- rhombohedral In4AlP2As3 (No. 160): GGA-PBE volume 27.1 Å³/atom
- ilmenite-type sodium niobate: MACE-MPA-0+D3(BJ) (machine-learned potential) volume 13.0 Å³/atom; vs measured: volume 12.83 Å³/atom (diffraction)
- PdPb4 (Ccce): EAM (force field) volume 28.9 Å³/atom
- cubic Ba2LaPO6 (No. 225): MACE-MPA-0 (machine-learned potential) volume 14.3 Å³/atom